AM05 run on Sr₂Hg₃Al (P6̄m2, no. 187) finished: average volume per atom = 25.9 Å3/atom
rev-vdW-DF2 run on A15 V₃Pd (Pm3̄n, no. 223) finished: average volume per atom = 13.7 Å3/atom; vs measured: volume 14.07 Å³/atom (diffraction)